Task: estimate the PBEsol result for Fr2NaAlCl6 (space group Fm-3m, #225).
Answer: volume per atom 27.3 Å3/atom

Task: estimate the MACE-MPA-0 (machine-learned potential) result for stillwellite-type PbBPO5.
Answer: volume per atom 12.4 Å3/atom
Experimentally, it has a volume of 11.55 Å³/atom (diffraction).

Task: estimate the r2SCAN result for AuCd2GaO4 (space group Aem2, #39).
Answer: volume per atom 15.1 Å3/atom

Task: estimate the PET-MAD-S 1.6 (machine-learned potential) result for Ba2RaAl3Si3H3 (space group R3).
Answer: volume per atom 21.9 Å3/atom

Task: estimate the PBEsol result for ZrTa3W8 (space group P3m1).
Answer: volume per atom 17.3 Å3/atom

Q: What does r2SCAN+SOC give for ZrAgAl (space group Cmcm, #63)?
A: The volume per atom is 18.4 Å3/atom.

Q: What does r2SCAN give for Ga-III?
A: The volume per atom is 17.9 Å3/atom.
Experiment gives Ga (Cmcm) a volume of 18.68 Å³/atom (257 K, diffraction).

Task: estimate the r2SCAN result for Pt5Cu6Zn (space group Immm, #71).
Answer: volume per atom 13.3 Å3/atom

Task: estimate the MACE-MPA-0 (machine-learned potential) result for La2ScTe2S2 (space group I4/mmm, #139).
Answer: volume per atom 27.5 Å3/atom

Task: estimate the PBEsol result for SrCa3FePtO8 (space group Amm2).
Answer: volume per atom 12.5 Å3/atom

Q: What does CHGNet 0.3.0 (machine-learned potential) give for Nb2IrAl3 (space group P6_3/mmc, #194)?
A: The volume per atom is 15.7 Å3/atom.

Q: What does r2SCAN give for La6RhCo2 (space group P-31m)?
A: The volume per atom is 32.7 Å3/atom.

Task: estimate the PBEsol result for Ni3AgAl4 (space group Im-3m, #229).
Answer: volume per atom 12.8 Å3/atom

Q: What does HSE06 give for ordered Cd0.8Hg0.2S0.6Te0.4 (space group Cm, #8)?
A: The volume per atom is 29.1 Å3/atom.

Q: What does r2SCAN give for LaRh4Ge2 (space group P4_2/mnm, #136)?
A: The volume per atom is 16.8 Å3/atom.

Q: What does PET-OMAD-S (machine-learned potential) give for ordered Sr0.5Ca0.5Cu2Al3 (space group P6/mmm, #191)?
A: The volume per atom is 17.2 Å3/atom.

Q: What does PET-OMat-S (machine-learned potential) give for HfPtCuIn (space group F-43m, #216)?
A: The volume per atom is 17.3 Å3/atom.

Task: estimate the PBEsol result for Ta2V3Cu (space group R-3m).
Answer: volume per atom 14.3 Å3/atom

Q: What does PBEsol give for CoPt6Ni5 (space group Cmmm)?
A: The volume per atom is 12.9 Å3/atom.

Q: What does SevenNet-l3i5 (machine-learned potential) give for CePd2Si2 (space group I4/mmm)?
A: The volume per atom is 17.8 Å3/atom.

Task: estimate the SevenNet-l3i5+D3(BJ) (machine-learned potential) result for Lu2SiCl2 (space group C2/m, #12).
Answer: volume per atom 23.9 Å3/atom

Task: estimate the PBEsol result for Sc2PtPd (space group Fm-3m).
Answer: volume per atom 17.3 Å3/atom

Q: What does r2SCAN give for LiTiPtGa (space group P4/nmm)?
A: The volume per atom is 15.0 Å3/atom.

Task: estimate the SevenNet-l3i5 (machine-learned potential) result for Mn3Co (space group P4/mmm) (remark: doubtful: it relaxed to a cell whose proportions differ from the given one's by over 8%).
Answer: volume per atom 10.9 Å3/atom

Q: What does MACE-MPA-0+D3(BJ) (machine-learned potential) give for InAlS2Se (space group Cmc2_1, #36)?
A: The volume per atom is 22.8 Å3/atom.

Q: What does PBEsol give for Cs2TeCl4Br2 (space group I4/mmm, #139)?
A: The volume per atom is 33.1 Å3/atom.

Q: What does PET-MAD-S 1.6+D3(BJ) (machine-learned potential) give for PdPS (space group Pbcn, #60)?
A: The volume per atom is 18.0 Å3/atom.

Q: What does PBEsol give for La2LuNbO7 (space group Ama2, #40)?
A: The volume per atom is 13.7 Å3/atom.

Task: estimate the PBEsol result for Fe2NiB2 (space group Immm, #71).
Answer: volume per atom 8.4 Å3/atom

Task: estimate the PBEsol result for ordered Cs0.4Li0.6Br (space group C2/m, #12).
Answer: volume per atom 30.2 Å3/atom

Task: estimate the PET-MAD-S 1.6 (machine-learned potential) result for Ti2TaGe (space group P4/mmm, #123).
Answer: volume per atom 16.3 Å3/atom

Q: What does PBEsol give for Au3Sn2 (space group Fdd2)?
A: The volume per atom is 20.5 Å3/atom.